Relaxed structures from a DFT study of Na on B's site in BN (F-43m)

They can include metastable forms and reference structures, such as a clean host or a free molecule. Learned potentials proposed many of the starting structures, and made any amorphous part.

A periodic cell (B63N64Na, charge +1, net moment 1 μB), relaxed in HSE06 with forces of up to 0.35 eV/Å left:
128
Lattice="-7.2194 0 7.2194 0 7.2194 7.2194 -7.2194 7.2194 0" pbc="T T T"
B -1.851 1.849 0.006
B -3.611 3.609 0.01
B -5.376 5.374 0.003
B -3.612 1.807 1.81
B -5.412 3.606 1.811
B -1.809 3.611 1.81
B -3.607 5.41 1.811
B -5.389 7.226 1.837
B -7.208 9.044 1.835
N -2.707 2.706 2.708
N -4.513 4.511 2.707
N -6.317 6.315 2.709
N -8.119 8.117 2.71
B -3.606 0.008 3.609
B -5.411 1.809 3.609
B -7.214 3.613 3.609
B -3.61 3.609 3.61
B -0.01 3.604 3.61
B -9.026 5.411 3.62
B -5.413 5.411 3.614
B -1.81 5.41 3.609
B -7.217 7.216 3.613
B -3.614 7.211 3.61
B -9.025 9.023 3.614
B -5.412 9.024 3.621
N -4.512 2.706 4.512
N -6.316 4.511 4.512
N -2.708 4.51 4.512
N -8.122 6.315 4.512
N -4.512 6.314 4.512
N -9.926 8.122 4.514
N -6.317 8.12 4.512
N -8.124 9.924 4.514
B -7.22 1.854 5.371
B -9.031 3.629 5.411
B -5.412 3.611 5.412
B -10.814 5.409 5.414
B -7.218 5.415 5.416
B -3.613 5.41 5.412
B -12.593 7.213 5.382
B -9.022 7.218 5.418
B -5.417 7.217 5.416
B -1.855 7.217 5.371
B -10.826 9.025 5.415
B -7.22 9.02 5.418
B -3.631 9.029 5.411
B -9.026 10.825 5.415
B -5.41 10.812 5.413
B -7.214 12.59 5.382
N -6.323 2.703 6.319
N -8.123 4.512 6.317
N -4.513 4.512 6.313
N -9.926 6.315 6.317
N -6.317 6.316 6.316
N -2.705 6.321 6.319
N -11.731 8.114 6.321
N -8.122 8.12 6.317
N -4.514 8.121 6.317
N -9.926 9.924 6.315
N -6.316 9.924 6.317
N -8.116 11.729 6.321
B -7.221 3.613 7.222
B -3.61 3.609 7.211
B -9.024 5.414 7.223
B -5.416 5.414 7.218
B -10.825 7.215 7.224
B -7.22 7.218 7.22
B -3.614 7.219 7.222
B -12.609 9.045 7.231
B -9.023 9.021 7.22
B -5.416 9.022 7.223
B -7.216 10.823 7.224
B -9.045 12.609 7.233
N -8.121 2.704 8.118
N -9.928 4.51 8.124
N -6.317 4.512 8.122
N -11.731 6.315 8.121
N -8.123 6.316 8.121
N -4.513 6.315 8.122
N -9.926 8.12 8.122
N -6.318 8.121 8.121
N -2.706 8.12 8.118
N -11.708 9.948 8.128
N -8.122 9.924 8.122
N -4.512 9.926 8.124
N -9.949 11.707 8.127
N -6.317 11.729 8.121
N -13.359 8.292 8.302
N -8.289 13.362 8.297
B -5.413 3.617 9.03
B -7.223 5.414 9.024
B -3.618 5.411 9.029
B -9.025 7.216 9.024
B -5.415 7.221 9.024
B -10.82 9.024 9.029
B -7.217 9.023 9.024
B -9.025 10.82 9.029
B -7.231 12.608 9.054
B -9.044 14.424 9.052
N -8.126 4.512 9.927
N -9.928 6.314 9.928
N -6.317 6.315 9.925
N -8.122 8.121 9.924
N -4.514 8.125 9.927
N -9.927 9.926 9.923
N -6.316 9.926 9.928
N -11.733 11.731 9.925
N -11.707 8.123 9.952
N -13.534 9.949 9.951
N -8.123 11.705 9.951
N -9.951 13.532 9.951
B -5.41 5.408 10.817
B -7.22 7.218 10.823
B -9.03 9.029 10.811
B -10.83 10.828 10.827
N -8.118 6.321 11.736
N -9.954 8.131 11.705
N -6.323 8.117 11.736
N -11.733 9.927 11.729
N -8.132 9.953 11.704
N -13.53 11.703 11.706
N -9.928 11.732 11.729
N -11.705 13.528 11.706
N -8.349 8.347 13.314
N -13.325 13.323 13.334
N -9.954 9.953 13.528
N -11.705 11.703 13.533
Na -7.239 7.247 14.346

A periodic cell (B63N64Na, charge +1, net moment 3 μB), relaxed in DD-RSH-CAM with forces of up to 0.12 eV/Å left:
128
Lattice="-7.2194 0 7.2194 0 7.2194 7.2194 -7.2194 7.2194 0" pbc="T T T"
B -1.852 1.85 0.005
B -3.61 3.608 0.009
B -5.369 5.368 0.005
B -3.612 1.807 1.81
B -5.412 3.606 1.81
B -1.808 3.61 1.81
B -3.608 5.41 1.81
N -2.708 2.706 2.708
N -4.513 4.511 2.707
N -6.319 6.319 2.707
N -8.12 8.118 2.707
B -3.607 0.006 3.609
B -5.41 1.808 3.607
B -1.806 1.806 3.613
B -7.214 3.613 3.609
B -3.61 3.609 3.611
B -0.007 3.605 3.609
B -9.027 5.412 3.621
B -5.414 5.411 3.613
B -1.81 5.409 3.607
B -7.22 7.218 3.614
B -3.614 7.212 3.61
B -5.413 9.025 3.621
N -4.512 2.706 4.512
N -6.315 4.51 4.513
N -2.708 4.511 4.512
N -8.123 6.316 4.514
N -4.513 6.313 4.511
N -9.927 8.123 4.511
N -6.317 8.12 4.513
N -8.124 9.926 4.512
B -3.606 1.807 5.413
B -7.22 1.852 5.372
B -9.03 3.625 5.412
B -5.411 3.612 5.413
B -1.809 3.605 5.413
B -10.813 5.408 5.413
B -7.218 5.415 5.416
B -3.614 5.411 5.413
B -12.587 7.219 5.373
B -9.023 7.221 5.417
B -5.416 7.216 5.417
B -1.853 7.217 5.373
B -7.222 9.021 5.417
B -3.627 9.028 5.413
B -5.41 10.812 5.413
B -7.221 12.585 5.372
N -6.322 2.705 6.319
N -8.123 4.513 6.316
N -4.513 4.511 6.314
N -9.925 6.315 6.316
N -6.317 6.316 6.316
N -2.706 6.319 6.319
N -11.734 8.117 6.318
N -8.122 8.12 6.318
N -4.515 8.122 6.317
N -9.927 9.926 6.314
N -6.318 9.924 6.316
N -8.118 11.731 6.318
B -7.221 3.614 7.222
B -3.61 3.609 7.214
B -9.024 5.414 7.223
B -5.416 5.415 7.219
B -10.825 7.218 7.221
B -7.219 7.218 7.221
B -3.615 7.219 7.221
B -9.025 9.022 7.219
B -5.416 9.023 7.223
B -12.606 9.051 7.231
B -7.219 10.823 7.222
B -9.052 12.604 7.231
N -8.12 2.705 8.117
N -9.927 4.51 8.124
N -6.318 4.513 8.121
N -11.732 6.318 8.119
N -8.123 6.316 8.121
N -4.513 6.316 8.122
N -9.926 8.12 8.121
N -6.318 8.122 8.121
N -2.707 8.118 8.118
N -11.709 9.949 8.128
N -8.122 9.924 8.121
N -4.512 9.926 8.124
N -9.95 11.707 8.127
N -6.319 11.732 8.118
N -13.36 8.299 8.302
N -8.299 13.359 8.301
B -5.413 3.619 9.03
B -7.223 5.414 9.024
B -3.62 5.411 9.03
B -9.024 7.216 9.025
B -5.416 7.221 9.024
B -10.82 9.025 9.029
B -7.217 9.024 9.024
B -9.026 10.818 9.03
B -12.606 7.229 9.058
B -14.429 9.052 9.059
B -7.23 12.604 9.058
B -9.053 14.428 9.058
N -8.125 4.511 9.926
N -9.928 6.314 9.927
N -6.317 6.315 9.925
N -8.122 8.121 9.925
N -4.512 8.123 9.926
N -9.927 9.926 9.925
N -6.315 9.925 9.927
N -11.733 11.731 9.925
N -11.707 8.123 9.951
N -13.534 9.95 9.952
N -8.125 11.706 9.951
N -9.952 13.533 9.951
B -5.411 5.408 10.815
B -7.22 7.218 10.823
B -9.03 9.029 10.814
B -10.829 10.829 10.83
N -8.119 6.32 11.734
N -9.952 8.129 11.706
N -6.321 8.117 11.734
N -11.733 9.925 11.73
N -8.129 9.952 11.706
N -13.531 11.704 11.706
N -9.927 11.732 11.731
N -11.707 13.528 11.706
N -8.339 8.337 13.323
N -13.322 13.32 13.324
N -9.953 9.952 13.532
N -11.706 11.704 13.533
Na -7.22 7.219 14.363

A periodic cell (B63N64Na, net moment 2 μB), relaxed in DD-RSH-CAM:
128
Lattice="-7.2194 0 7.2194 0 7.2194 7.2194 -7.2194 7.2194 0" pbc="T T T"
Na -7.22 7.218 0.154
N -2.708 2.706 2.7
N -4.513 4.511 2.701
N -6.322 6.32 2.695
N -8.118 8.117 2.695
B -1.811 1.81 3.609
B -3.61 3.609 3.607
B -5.41 5.408 3.609
B -7.22 7.218 3.61
B -5.407 9.031 3.624
N -4.513 2.705 4.507
N -6.316 4.512 4.508
N -2.707 4.512 4.507
N -8.123 6.316 4.507
N -4.514 6.314 4.507
N -9.926 8.123 4.507
N -6.317 8.121 4.507
N -8.124 9.925 4.508
B -3.612 1.803 5.41
B -5.415 3.607 5.41
B -1.805 3.61 5.41
B -7.219 5.412 5.414
B -3.609 5.414 5.41
B -9.026 7.22 5.414
B -5.413 7.217 5.414
B -7.221 9.025 5.414
N -6.318 2.708 6.316
N -8.121 4.512 6.312
N -4.513 4.512 6.31
N -9.927 6.317 6.312
N -6.317 6.316 6.312
N -2.709 6.316 6.316
N -11.731 8.121 6.316
N -8.123 8.121 6.312
N -4.513 8.12 6.312
N -9.926 9.925 6.31
N -6.319 9.925 6.312
N -8.122 11.729 6.316
B -5.371 1.849 7.207
B -7.216 3.61 7.217
B -3.61 3.608 7.208
B -9.024 5.415 7.218
B -5.415 5.415 7.217
B -1.85 5.369 7.207
B -10.828 7.222 7.216
B -7.22 7.218 7.218
B -3.612 7.215 7.216
B -9.024 9.022 7.217
B -5.416 9.022 7.218
B -7.223 10.827 7.217
N -8.116 2.709 8.114
N -9.925 4.513 8.117
N -6.315 4.515 8.119
N -11.729 6.322 8.114
N -8.121 6.317 8.117
N -4.516 6.314 8.119
N -9.924 8.123 8.119
N -6.319 8.12 8.117
N -2.71 8.114 8.114
N -8.125 9.922 8.118
N -4.514 9.924 8.117
N -11.703 9.955 8.124
N -9.957 11.701 8.124
N -6.324 11.728 8.114
N -13.305 8.353 8.335
N -8.354 13.303 8.335
B -9.024 3.613 9.02
B -5.409 3.628 9.027
B -10.826 5.413 9.02
B -7.22 5.417 9.024
B -3.629 5.408 9.027
B -9.022 7.219 9.024
B -5.418 7.218 9.024
B -10.811 9.029 9.027
B -7.22 9.02 9.024
B -3.614 9.023 9.02
B -9.03 10.809 9.027
B -5.415 10.824 9.02
B -7.217 1.857 9.058
B -12.582 7.221 9.058
B -1.857 7.216 9.058
B -7.223 12.58 9.058
N -8.123 4.513 9.922
N -9.926 6.316 9.922
N -6.317 6.315 9.922
N -11.705 8.128 9.948
N -8.123 8.122 9.922
N -4.514 8.121 9.922
N -9.927 9.925 9.925
N -6.317 9.923 9.922
N -13.53 9.953 9.949
N -11.732 11.731 9.925
N -8.13 11.703 9.949
N -9.954 13.528 9.948
B -7.221 3.617 10.831
B -9.018 5.42 10.831
B -5.414 5.412 10.825
B -10.822 7.217 10.832
B -7.22 7.218 10.833
B -3.618 7.22 10.832
B -9.025 9.024 10.825
B -5.421 9.017 10.831
B -10.829 10.828 10.829
B -7.218 10.82 10.831
B -9.032 12.625 10.844
N -8.118 6.32 11.726
N -9.953 8.121 11.701
N -6.322 8.116 11.726
N -11.731 9.926 11.729
N -8.122 9.952 11.702
N -13.537 11.704 11.702
N -9.928 11.73 11.729
N -11.706 13.535 11.701
B -9.028 7.254 12.618
B -10.832 9.027 12.628
B -7.256 9.027 12.618
B -12.631 10.826 12.628
B -9.028 10.83 12.628
B -14.403 12.629 12.617
B -10.827 12.63 12.628
B -12.631 14.402 12.618
N -8.271 8.27 13.383
N -13.388 13.386 13.383
N -9.953 9.952 13.531
N -11.706 11.704 13.531
B -9.04 9.038 14.388
B -10.83 10.828 14.43
B -12.619 12.618 14.388

A periodic cell (B63N64Na, charge -2), relaxed in DD-RSH-CAM:
128
Lattice="-7.2194 0 7.2194 0 7.2194 7.2194 -7.2194 7.2194 0" pbc="T T T"
Na -7.22 7.219 0.004
N -2.706 2.704 2.703
N -4.515 4.513 2.703
N -6.323 6.322 2.707
N -8.117 8.115 2.707
B -3.61 3.609 3.609
B -5.422 5.421 3.604
B -7.22 7.218 3.6
B -9.018 9.016 3.604
N -4.514 2.705 4.511
N -6.318 4.513 4.511
N -2.706 4.512 4.512
N -8.124 6.314 4.512
N -4.514 6.317 4.512
N -9.926 8.12 4.511
N -6.316 8.123 4.512
N -8.122 9.924 4.511
B -5.422 3.604 5.421
B -7.221 5.412 5.413
B -3.606 5.42 5.42
B -9.026 7.216 5.413
B -5.414 7.22 5.413
B -10.834 9.017 5.421
B -7.218 9.025 5.413
B -9.018 10.833 5.421
N -6.322 2.708 6.32
N -8.123 4.513 6.314
N -4.514 4.513 6.316
N -9.925 6.315 6.314
N -6.318 6.317 6.316
N -2.71 6.321 6.32
N -11.73 8.116 6.32
N -8.122 8.12 6.316
N -4.515 8.122 6.314
N -9.926 9.924 6.316
N -6.316 9.924 6.314
N -8.117 11.728 6.32
B -7.219 3.599 7.219
B -9.026 5.412 7.218
B -5.413 5.411 7.221
B -10.839 7.219 7.22
B -7.22 7.219 7.22
B -3.601 7.218 7.22
B -9.026 9.025 7.221
B -5.414 9.025 7.218
B -10.83 10.828 7.231
B -7.221 10.837 7.219
B -12.62 9.037 7.268
B -9.039 12.619 7.268
N -8.116 2.709 8.114
N -9.926 4.513 8.119
N -6.316 4.513 8.122
N -11.73 6.322 8.115
N -8.122 6.317 8.119
N -4.515 6.314 8.121
N -9.925 8.123 8.121
N -6.318 8.12 8.12
N -2.71 8.115 8.114
N -8.124 9.924 8.122
N -4.514 9.924 8.119
N -11.7 9.958 8.121
N -9.96 11.698 8.121
N -6.323 11.728 8.114
N -13.355 8.303 8.301
N -8.304 13.353 8.301
B -9.018 3.604 9.017
B -10.835 5.421 9.017
B -7.218 5.412 9.026
B -9.027 7.221 9.026
B -5.413 7.216 9.026
B -12.62 7.268 9.038
B -14.39 9.037 9.038
B -10.826 9.03 9.032
B -7.222 9.025 9.026
B -3.605 9.016 9.017
B -12.627 10.831 9.032
B -9.032 10.825 9.032
B -5.422 10.833 9.017
B -10.833 12.626 9.032
B -7.269 12.619 9.038
B -9.039 14.388 9.038
N -8.122 4.513 9.923
N -9.925 6.317 9.923
N -6.316 6.314 9.923
N -8.124 8.122 9.923
N -4.514 8.12 9.923
N -9.928 9.926 9.926
N -6.318 9.925 9.923
N -11.732 11.73 9.926
N -11.699 8.122 9.958
N -13.536 9.958 9.957
N -8.123 11.698 9.957
N -9.959 13.534 9.958
B -9.018 5.42 10.834
B -10.83 7.23 10.829
B -7.22 7.219 10.838
B -12.627 9.03 10.832
B -9.031 9.03 10.827
B -5.422 9.017 10.833
B -14.428 10.828 10.829
B -10.83 10.828 10.83
B -7.231 10.828 10.829
B -12.627 12.626 10.827
B -9.032 12.626 10.833
B -10.83 14.426 10.829
N -8.117 6.321 11.726
N -9.959 8.122 11.698
N -6.322 8.116 11.727
N -11.731 9.926 11.73
N -8.123 9.957 11.698
N -13.536 11.699 11.698
N -9.928 11.729 11.73
N -11.7 13.534 11.699
B -9.038 7.267 12.621
B -10.832 9.03 12.628
B -7.269 9.036 12.621
B -12.628 10.826 12.627
B -9.031 10.831 12.628
B -14.39 12.62 12.621
B -10.827 12.626 12.628
B -12.622 14.389 12.621
N -8.302 8.3 13.354
N -13.357 13.355 13.354
N -9.959 9.957 13.534
N -11.7 11.699 13.534
B -9.037 9.036 14.389
B -10.829 10.828 14.428
B -12.622 12.62 14.389

A periodic cell (B63N64Na, charge -1, net moment 1 μB), relaxed in DD-RSH-CAM:
128
Lattice="-7.2194 0 7.2194 0 7.2194 7.2194 -7.2194 7.2194 0" pbc="T T T"
B -1.808 3.607 1.801
B -3.612 5.411 1.801
B -0.003 1.851 1.851
B -5.368 7.215 1.851
N -2.709 2.703 2.702
N -4.516 4.51 2.701
N -6.321 6.32 2.702
N -8.118 8.117 2.702
B -1.808 1.8 3.608
B -3.612 3.607 3.608
B -0.002 3.616 3.617
B -5.418 5.411 3.608
B -7.22 7.218 3.605
B -3.603 7.217 3.617
B -5.408 9.03 3.627
N -4.516 2.703 4.509
N -6.319 4.51 4.509
N -2.708 4.51 4.509
N -8.123 6.314 4.508
N -4.515 6.313 4.509
N -9.928 8.118 4.509
N -6.317 8.122 4.51
N -8.125 9.923 4.509
B -3.612 1.8 5.411
B -5.418 3.607 5.412
B -7.222 5.411 5.412
B -3.604 5.418 5.418
B -9.027 7.216 5.412
B -5.414 7.217 5.415
B -7.221 9.025 5.415
B -9.02 10.834 5.419
N -6.321 2.704 6.319
N -8.123 4.509 6.313
N -4.515 4.51 6.312
N -9.929 6.315 6.313
N -6.319 6.314 6.314
N -2.711 6.317 6.317
N -11.734 8.117 6.319
N -8.124 8.119 6.314
N -4.516 8.12 6.312
N -9.928 9.923 6.312
N -6.318 9.922 6.311
N -8.121 11.727 6.317
B -5.37 1.849 7.214
B -7.22 3.604 7.218
B -3.604 3.615 7.218
B -9.027 5.411 7.217
B -5.414 5.413 7.219
B -10.834 7.218 7.219
B -7.221 7.217 7.218
B -3.604 7.215 7.217
B -9.025 9.025 7.219
B -5.416 9.022 7.217
B -7.224 10.834 7.216
Na -14.365 7.293 7.302
B -9.034 12.623 7.253
N -8.117 2.704 8.116
N -9.928 4.51 8.118
N -6.317 4.511 8.121
N -11.734 6.32 8.116
N -8.124 6.315 8.118
N -4.516 6.312 8.119
N -9.927 8.121 8.12
N -6.32 8.118 8.117
N -2.712 8.113 8.112
N -8.126 9.922 8.119
N -4.515 9.923 8.117
N -11.704 9.953 8.126
N -9.959 11.699 8.12
N -6.326 11.726 8.112
N -8.29 13.367 8.279
N -13.295 8.362 8.36
B -5.409 3.625 9.032
B -7.221 5.414 9.026
B -9.025 7.218 9.026
B -5.415 7.215 9.024
B -10.813 9.029 9.032
B -7.223 9.022 9.024
B -3.61 9.014 9.015
B -9.031 10.824 9.028
B -5.424 10.828 9.015
B -10.834 12.626 9.028
B -7.273 12.609 9.029
B -9.048 14.384 9.029
N -8.125 4.51 9.922
N -9.928 6.313 9.922
N -6.319 6.312 9.921
N -8.126 8.12 9.921
N -4.515 8.118 9.921
N -9.929 9.924 9.924
N -6.32 9.923 9.921
N -11.734 11.729 9.924
N -11.704 8.125 9.953
N -13.533 9.954 9.954
N -8.124 11.699 9.952
N -9.958 13.533 9.952
B -9.02 5.418 10.835
B -7.223 7.215 10.835
B -9.031 9.025 10.826
B -5.424 9.014 10.828
B -10.83 10.828 10.829
B -7.232 10.824 10.826
B -12.632 12.627 10.826
B -9.033 12.624 10.83
B -10.833 14.425 10.826
N -8.121 6.318 11.725
N -9.957 8.12 11.699
N -6.324 8.114 11.724
N -11.733 9.924 11.728
N -8.124 9.952 11.699
N -13.538 11.7 11.699
N -9.929 11.728 11.728
N -11.705 13.533 11.7
B -9.033 7.254 12.625
B -10.833 9.025 12.628
B -7.273 9.027 12.612
B -12.632 10.825 12.628
B -9.033 10.827 12.626
B -14.403 12.624 12.625
B -10.83 12.625 12.626
B -12.631 14.384 12.612
N -8.286 8.278 13.369
N -13.38 13.371 13.369
N -9.957 9.952 13.532
N -11.705 11.7 13.532
B -9.046 9.027 14.384
B -10.833 10.825 14.426
B -12.631 12.612 14.384

A periodic cell (B63N64Na, charge +2, net moment 2 μB), relaxed in DD-RSH-CAM:
128
Lattice="-7.2194 0 7.2194 0 7.2194 7.2194 -7.2194 7.2194 0" pbc="T T T"
B -1.852 1.849 0.009
B -3.61 3.609 0.013
B -5.369 5.367 0.009
B -1.85 0.007 1.849
B -3.617 1.81 1.812
B -0.01 1.848 1.849
B -5.409 3.602 1.812
B -1.812 3.616 1.812
B -7.212 5.368 1.849
B -3.603 5.407 1.812
B -5.372 7.208 1.848
N -2.708 2.707 2.706
N -4.512 4.51 2.706
N -6.319 6.318 2.705
N -8.12 8.119 2.705
B -3.609 0.012 3.61
B -5.409 1.81 3.604
B -1.812 1.811 3.616
B -7.207 3.61 3.61
B -3.61 3.609 3.609
B -0.014 3.607 3.61
B -9.027 5.411 3.628
B -5.408 5.406 3.616
B -1.812 5.407 3.604
B -7.22 7.218 3.619
B -3.611 7.205 3.61
B -5.413 9.026 3.628
N -4.512 2.707 4.51
N -6.314 4.511 4.512
N -2.709 4.51 4.509
N -8.122 6.316 4.511
N -4.513 6.313 4.511
N -9.927 8.124 4.511
N -6.318 8.121 4.511
N -8.125 9.925 4.511
B -5.368 0.006 5.368
B -3.605 1.81 5.408
B -7.213 1.851 5.368
B -9.027 3.627 5.412
B -5.409 3.615 5.408
B -1.812 3.603 5.408
B -10.812 5.411 5.412
B -7.217 5.417 5.418
B -3.616 5.407 5.408
B -0.01 5.367 5.369
B -9.022 7.221 5.418
B -5.418 7.216 5.418
B -1.851 7.209 5.369
B -7.222 9.021 5.418
B -3.628 9.026 5.413
B -5.412 10.81 5.413
N -6.321 2.705 6.318
N -8.122 4.512 6.316
N -4.513 4.512 6.313
N -9.927 6.316 6.316
N -6.317 6.316 6.315
N -2.707 6.319 6.317
N -11.733 8.118 6.318
N -8.123 8.121 6.315
N -4.513 8.121 6.316
N -9.927 9.925 6.313
N -6.317 9.925 6.316
N -8.119 11.731 6.317
B -5.372 1.847 7.208
B -7.22 3.619 7.221
B -3.61 3.609 7.204
B -9.022 5.417 7.222
B -5.418 5.417 7.217
B -1.848 5.371 7.207
B -10.819 7.218 7.22
B -7.22 7.219 7.219
B -3.621 7.219 7.22
B -9.022 9.02 7.217
B -5.418 9.02 7.223
B -7.22 10.817 7.221
N -8.121 2.706 8.118
N -9.927 4.511 8.123
N -6.317 4.513 8.12
N -11.733 6.318 8.118
N -8.122 6.316 8.12
N -4.514 6.316 8.12
N -9.926 8.121 8.12
N -6.318 8.121 8.12
N -2.707 8.119 8.118
N -11.709 9.949 8.129
N -8.123 9.924 8.12
N -4.513 9.925 8.123
N -9.949 11.708 8.129
N -6.32 11.731 8.118
N -13.331 8.327 8.326
N -8.329 13.328 8.327
B -5.413 3.626 9.027
B -7.222 5.417 9.022
B -3.627 5.412 9.028
B -9.022 7.216 9.022
B -5.418 7.221 9.022
B -10.812 9.025 9.027
B -7.217 9.02 9.022
B -9.026 10.811 9.028
N -8.124 4.512 9.925
N -9.927 6.314 9.925
N -6.317 6.316 9.924
N -11.709 8.128 9.948
N -8.123 8.121 9.924
N -4.513 8.123 9.925
N -13.53 9.949 9.949
N -9.926 9.925 9.925
N -6.315 9.925 9.926
N -11.732 11.731 9.925
N -8.128 11.707 9.949
N -9.95 13.529 9.949
B -5.412 5.411 10.812
B -7.22 7.218 10.818
B -9.027 9.026 10.812
B -10.829 10.828 10.829
N -8.119 6.319 11.731
N -9.951 8.128 11.706
N -6.321 8.117 11.732
N -11.731 9.926 11.73
N -8.128 9.951 11.705
N -13.53 11.706 11.706
N -9.927 11.73 11.73
N -11.707 13.529 11.705
N -8.333 8.331 13.326
N -13.327 13.324 13.326
N -9.951 9.95 13.529
N -11.708 11.707 13.529
Na -7.221 7.217 14.428

A periodic cell (B63N64Na, charge +1, net moment 1 μB), relaxed in DD-RSH-CAM:
128
Lattice="-7.2194 0 7.2194 0 7.2194 7.2194 -7.2194 7.2194 0" pbc="T T T"
B -3.614 3.606 0.012
B -1.813 3.609 1.814
B -3.61 5.405 1.813
B -5.381 7.209 1.856
B -7.226 9.057 1.858
N -2.71 2.703 2.709
N -4.515 4.508 2.709
N -6.319 6.317 2.711
N -8.12 8.119 2.71
B -3.602 0 3.603
B -5.411 1.807 3.605
B -7.219 3.618 3.601
B -3.612 3.606 3.612
B -0.012 3.605 3.614
B -9.025 5.412 3.613
B -5.418 5.41 3.614
B -1.813 5.405 3.61
B -7.219 7.218 3.615
B -3.614 7.205 3.613
B -9.028 9.02 3.615
B -5.413 9.025 3.628
N -4.515 2.703 4.513
N -6.318 4.509 4.513
N -2.71 4.508 4.513
N -8.123 6.315 4.513
N -4.514 6.311 4.514
N -9.929 8.119 4.513
N -6.317 8.121 4.515
N -8.126 9.923 4.513
B -3.604 1.806 5.412
B -9.033 3.627 5.411
B -5.412 3.614 5.411
B -10.814 5.406 5.412
B -7.22 5.415 5.416
B -3.614 5.409 5.418
B -9.023 7.218 5.416
B -5.418 7.215 5.418
B -1.862 7.208 5.375
B -7.223 9.02 5.418
B -3.631 9.027 5.413
B -9.028 10.824 5.418
B -5.412 10.809 5.414
B -7.226 12.578 5.38
N -6.326 2.699 6.322
N -8.125 4.51 6.317
N -4.515 4.509 6.317
N -9.928 6.313 6.318
N -6.319 6.314 6.318
N -2.71 6.319 6.318
N -11.738 8.114 6.322
N -8.123 8.118 6.318
N -4.516 8.121 6.315
N -9.929 9.923 6.316
N -6.317 9.921 6.316
N -8.119 11.726 6.318
Na -7.14 0.106 7.099
B -7.224 3.614 7.224
B -3.603 3.616 7.217
B -9.025 5.413 7.224
B -5.416 5.415 7.22
B -10.824 7.214 7.224
B -7.221 7.217 7.221
B -3.614 7.218 7.221
B -9.023 9.021 7.22
B -5.418 9.02 7.223
B -12.592 9.064 7.225
B -1.862 9.064 7.23
B -7.219 10.823 7.221
B -9.03 12.624 7.25
B -5.378 12.58 7.23
N -8.122 2.701 8.12
N -9.929 4.509 8.125
N -6.319 4.509 8.123
N -11.736 6.315 8.121
N -8.124 6.313 8.123
N -4.514 6.315 8.121
N -9.928 8.119 8.123
N -6.319 8.118 8.122
N -2.71 8.119 8.118
N -11.709 9.949 8.13
N -8.123 9.923 8.121
N -4.514 9.923 8.125
N -9.947 11.71 8.124
N -6.318 11.725 8.119
N -8.241 13.412 8.244
N -13.329 8.325 8.345
B -5.412 3.623 9.032
B -7.224 5.413 9.025
B -3.612 5.413 9.026
B -9.025 7.214 9.025
B -5.416 7.218 9.023
B -10.815 9.026 9.032
B -7.22 9.022 9.023
B -3.614 9.021 9.029
B -9.025 10.826 9.027
B -5.417 10.824 9.028
B -7.25 12.624 9.035
B -9.031 14.407 9.034
N -8.127 4.509 9.927
N -9.928 6.311 9.927
N -6.319 6.313 9.927
N -8.125 8.119 9.926
N -4.514 8.119 9.927
N -9.928 9.926 9.925
N -6.318 9.923 9.927
N -11.732 11.73 9.925
N -8.123 11.711 9.945
N -9.946 13.533 9.945
N -11.706 8.124 9.954
N -13.533 9.951 9.954
B -5.411 5.406 10.814
B -7.223 7.215 10.824
B -9.032 9.028 10.811
B -10.83 10.829 10.829
N -8.121 6.317 11.736
N -9.956 8.127 11.704
N -6.325 8.114 11.737
N -11.734 9.924 11.731
N -8.132 9.953 11.703
N -13.532 11.702 11.705
N -9.928 11.731 11.73
N -11.708 13.525 11.707
B -7.228 9.075 12.583
B -12.587 14.431 12.59
N -8.363 8.345 13.312
N -13.324 13.307 13.328
N -9.957 9.953 13.531
N -11.707 11.702 13.532
